Measurements on AlCu (C2/m) find a volume of 14.03 Å³/atom (diffraction). r2SCAN predicts that AlCu [P4/mmm] has an average volume per atom of 13 Å³ per atom. PET-OMAD-S (machine-learned potential) gives LaRu2Zn2C [P4/mmm] a softest optical mode frequency at q = 0 (negative if unstable) of -48.88 cm⁻¹.